According to HSE06@PBE, the (100) surface of AlInSe<sub>4</sub>Tl<sub>2</sub> in I-42m (8.0 Å thin film) has a computed band gap of 1.65 eV. According to RPBE, P at the Si position (PSi) (site 1 of 4) in CSi<sub>4</sub> in C2/m (12.5% P doping) has a density of states within about 0.4 eV of the Fermi level of 0.301 states/eV per atom. According to DFT (PBEsol), the (110) surface of Al<sub>5</sub>CoNi<sub>4</sub> in P4/mmm (8.0 Å thin film) has a surface energy of 1.92 J/m². At the SevenNet-l3i5+D3(BJ) (machine-learned potential) level, a two-dimensional structure of BiSbTe<sub>3</sub> in R3m (2 layers thick) shows a cleavage energy of 0.45 J/m². At the DFT (PBEsol) level, the (0001) surface of β-tin(IV) nitride in P6<sub>3</sub>/m (3.4 Å thin film) shows an ionization potential of 6.14 eV. When Sn3N4 (Fd-3m) is measured, the ionisation energy is 5.9 eV (film). At the PBE+SOC level, Au<sub>5</sub>CuSn<sub>6</sub> in P-3m1 shows a density of states within about 0.4 eV of the Fermi level of 0.341 states/eV per atom. According to DFT-LDA, the (110) surface of halite (table salt) (10.0 Å thin film) (remark: doubtful: it includes the strain energy of another functional's geometry) has a surface energy of 0.42 J/m². In experiments on NaCl (Fm-3m), the surface energy is 0.3 J/m² (single crystal). At the DFT (PBEsol) level, La at the Mg position (LaMg) (site 2 of 2) in CdMg<sub>2</sub>O<sub>4</sub>Zn in Cm (1 out of 8) (remark: doubtful: it includes the strain energy of another functional's geometry) shows a substitution energy of -0.74 eV. At the PET-MAD-S 1.6 (machine-learned potential) level, GaInPSb in I2<sub>1</sub>2<sub>1</sub>2<sub>1</sub> shows an energy of formation of -0.28 eV per atom. According to DFT (PBEsol), a neutral Sb-on-In antisite (SbIn) in BInNSb in R3m (28-atom host supercell) has a mean outward shift of the defect site's first shell of neighbours of 0.224 Å and a largest shift of a host atom of 0.234 Å. At the DFT (PBEsol) level, neutral H at an interstitial site (H<sub>i</sub>) in rock-salt europium(II) oxide (32-atom cell, O-rich growth conditions) shows a defect formation energy of 0.25 eV. According to DFT (PBE), Li at the Zn position (LiZn) in Mg<sub>2</sub>O<sub>3</sub>Zn in C2/c (1 out of 6) (remark: doubtful) has a net spin moment of the cell of 0.388 μB and a largest spin moment on one atom of 0.037 μB. At the HSE06@PBE level, a neutral Cd-on-Ca antisite (CdCa) in CaCdF<sub>4</sub> in R-3m (24-atom host supercell) shows a computed widest gap near the Fermi level of 6.048 eV and a computed gap between filled and empty levels of 6.048 eV. At the SCAN level, the (001) surface of ordered Ge<sub>0.5</sub>Si<sub>0.5</sub>O<sub>2</sub> in P2<sub>1</sub>/c (7.1 Å thin film) shows an ionization potential of 7.59 eV. At the DFT (PBE) level, Li<sub>4</sub>Nb<sub>3</sub>O<sub>12</sub>Ta in R3 shows a volume of 10.9 Å³ per atom. At the DFT (PBEsol) level, ordered Ga<sub>0.5</sub>Al<sub>0.5</sub>N in Cm shows a computed widest gap near the Fermi level of 2.696 eV and a computed gap between filled and empty levels of 2.696 eV. According to PBE0@PBE, a two-dimensional structure of ordered Hf<sub>0.75</sub>Zr<sub>0.25</sub>Se<sub>2</sub> in C2/m (2 layers thick) has a computed band gap of 1.95 eV. According to r2SCAN meta-GGA, a two-dimensional structure of platinum(IV) sulfide (PtS<sub>2</sub>) in P-3m1 (5 layers thick) has a hole mass (harmonic mean over directions) of 1.236 m_e. At the DFT (PBE) level, the (100) surface of NiPt in C2/m (4.4 Å thin film) shows a net moment of 0.59 μB per atom. At the r2SCAN+rVV10 level, Al<sub>4</sub>BaGe<sub>4</sub>Zr in P2/m shows a density of states within about 0.4 eV of the Fermi level of 0.362 states/eV per atom. At the vdW-DF-C09 level, the (010) surface of HfSi<sub>4</sub>V in Amm2 (8.9 Å thin film) shows a density of states within about 0.2 eV of the Fermi level of 0.508 states/eV per atom. At the DFT (PBEsol) level, B4PN3 in P-43m shows a mean electron mass of 0.34 electron masses. At the DFT (PBEsol) level, the (100) surface of GeLi<sub>2</sub>PbS<sub>4</sub> in I-42m (9.7 Å thin film) shows a computed smallest direct gap of 2.058 eV. According to r2SCAN meta-GGA, the (110) surface of Te<sub>4</sub>Zr<sub>5</sub> in I4/m (7.6 Å thin film) has a work function of 3.63 eV.